Experimentally, VO2 (P42/mnm) has a volume of 9.77 Å³/atom (diffraction).
Q: What does r²SCAN+D3(BJ)-ATM give for rutile VO2 in P42/mnm?
A: The volume is 10 Å³ per atom.

Q: What does hybrid DFT (HSE06) give for lanthanum yttrium bismuth antimonide (La2Y2BiSb) in #74?
A: The volume is 32 Å³ per atom.

Q: What does DFT (r2SCAN) give for BaPdGaGe2 in Fmm2?
A: The volume is 22 Å³ per atom.

Task: estimate the DFT-PBEsol result for Pt4CoZn3 intermetallic in #69 (remark: doubtful: it relaxed to a cell whose proportions differ from the given one's by over 8%).
Answer: volume 14 Å³ per atom

Task: estimate the DFT (r2SCAN) result for KV2Br2Cl4 in #5.
Answer: volume 28 Å³ per atom

Task: estimate the DFT-PBEsol result for Mg6GeO8 in Fm-3m.
Answer: volume 10 Å³ per atom

Task: estimate the optB88-vdW result for potassium lithium niobium oxide (KLiNb2O6) in #146.
Answer: volume 15 Å³ per atom

Q: What does DFT (r2SCAN) give for potassium sodium niobium oxide (KNaNb2O6) in #123?
A: The volume is 13 Å³ per atom.

Task: estimate the DFT-PBEsol result for GaAlSbP in Pm.
Answer: volume 24 Å³ per atom

Q: What does hybrid DFT (HSE06) give for Mo2WPt6Ni3 intermetallic in #65?
A: The volume is 14 Å³ per atom.

Q: What does GFN1-xTB (tight binding) give for Al5InPAs5 in #146?
A: The volume is 22 Å³ per atom.

Q: What does r²SCAN+D4 give for Ga2AlB2P5 in Cm?
A: The volume is 16 Å³ per atom.

Q: What does DFT-PBEsol give for potassium lanthanum bismuth selenide (K2LaBiSe4) in #10?
A: The volume is 31 Å³ per atom.

Q: What does DFT-PBEsol give for ZrMnIrGe in F-43m?
A: The volume is 15 Å³ per atom.

Task: estimate the DFT (r2SCAN) result for Nb6TeS in #200.
Answer: volume 17 Å³ per atom

Task: estimate the MEAM (force field) result for Cr2Co3Ni3 intermetallic in #69.
Answer: volume 11 Å³ per atom

Q: What does r²SCAN+D3(BJ) give for Mg2SeI2 in P-3m1?
A: The volume is 28 Å³ per atom.

Q: What does DFT-PBEsol give for scandium platinum antimonide (ScPt5Sb) in #123?
A: The volume is 17 Å³ per atom.

Experimentally, SrCrO4 (P21/c) has a volume of 14.26 Å³/atom (diffraction).
Task: estimate the DFT (r2SCAN) result for SrCrO4 in I41/a.
Answer: volume 14 Å³ per atom

Q: What does PET-OMat-S (machine-learned potential) give for Mg2ZrTiNi4Bi4 in #82?
A: The volume is 20 Å³ per atom.

Q: What does PET-OMat-S (machine-learned potential) give for Cs3KNa4Se2Te2 in I4mm?
A: The volume is 37 Å³ per atom.

Task: estimate the r²SCAN+SOC result for strontium zinc fluoride (SrZn2F6) in #12.
Answer: volume 15 Å³ per atom

Q: What does DFT-PBEsol give for Li6S2Se in #139?
A: The volume is 16 Å³ per atom.

Q: What does MACE-MPA-0 (machine-learned potential) give for lanthanum lutetium oxide (LaLu3O6) in #8?
A: The volume is 14 Å³ per atom.